We ran r2SCAN on the (10-10) surface plane of CaMgIn (P-62m) (film thickness 20.7 Å) and found that its surface energy per unit area is 0.90 J m⁻².
When magnesium metavanadate (C2/m) is calculated with PBEsol (remark: doubtful: this method may have relaxed the cell to another structure than the given one), the B_0 is 39 GPa.
When the (100) surface plane of NaBGeO4 (I-4) (film thickness 12.1 Å) is calculated with PBEsol, the CBM depth below vacuum is 4.33 eV.
We ran r2SCAN on the (010) surface plane of Sc6Zn5Si (Cmmm) (film thickness 7.0 Å) and found that its WF is 4.01 eV.
When a neutral Pd-on-Te antisite (4-fold site) in Pd3Te8 (R-3) (33-atom cell, Pd-rich) is calculated with optPBE-vdW (remark: doubtful: it includes the strain energy of another functional's geometry), the formation enthalpy is 0.51 eV.
We ran HSE06 on La4AlSbS2 (P2/m) and found that its mean density of states in a window of roughly ±0.4 eV centred on E_F is 0.392 states/eV per atom.
When CoCu4 (R-3m) is calculated with r2SCAN, the mean density of states in a window of roughly ±0.2 eV centred on E_F is 0.420 states/eV per atom, the near-E_F spin polarization is -33.48 % and the maximum site-projected spin moment is 1.933 μB.
We ran HSE06 on TaNbC2 (R3m) and found that its calculated band-gap energy is 0.00 eV.
We ran PBEsol on a Ni-for-Zr substitution (Ni_Zr) in Th3P4-type zirconium(IV) nitride (1 in every 12 substituted) and found that its lattice parameter along the a axis is 6.694 Å, its ⟨d_NN⟩ (dopant site, 8-fold coordination) is 2.330 Å and its ΔV_atom/V_atom is -0.399 %.
When a neutral Al-on-Ga antisite (Al_Ga) in Au3GaAl2 (P21/m) (24-atom simulation cell) is calculated with PBEsol, the mean density of states in a window of roughly ±0.4 eV centred on E_F is 0.269 states/eV per atom.
When a neutral Al vacancy (V_Al) in yttrium orthoaluminate (R-3c) (vs. pure elements, 40 atoms/cell) is calculated with LDA (remark: doubtful: it includes the strain energy of another functional's geometry), the formation enthalpy is 13.15 eV.
We ran PBEsol on Sc4Au3Sn (R-3m) and found that its mean density of states in a window of roughly ±0.4 eV centred on E_F is 0.891 states/eV per atom.
We ran HSE06 on the (11-20) surface of Nb4InC2Bi (P-6m2) (8.1 Å film) and found that its mean density of states in a window of roughly ±0.2 eV centred on E_F is 0.432 states/eV per atom.
When copper gallium telluride (Fdd2) is calculated with PBEsol, the m_h* (harmonic average over directions) is 0.111 m₀. Experimentally, CuGaTe2 (I-42d) has a hole mass of 0.65 m_e (powder, doped, 300 K, density-of-states mass from measured Seebeck and Hall data).
We ran PBEsol+D3(BJ) on NaPSe3 (P-1) and found that its calculated band-gap energy is 1.25 eV.
When a neutral Ag-on-As antisite (site 2 of 2) in Ba8AgAs5 (I-4) (28-atom cell) is calculated with r²SCAN50 (remark: doubtful), the calculated largest gap near E_F is 2.324 eV and the calculated HOMO-LUMO energy gap ΔE_HL is 2.324 eV.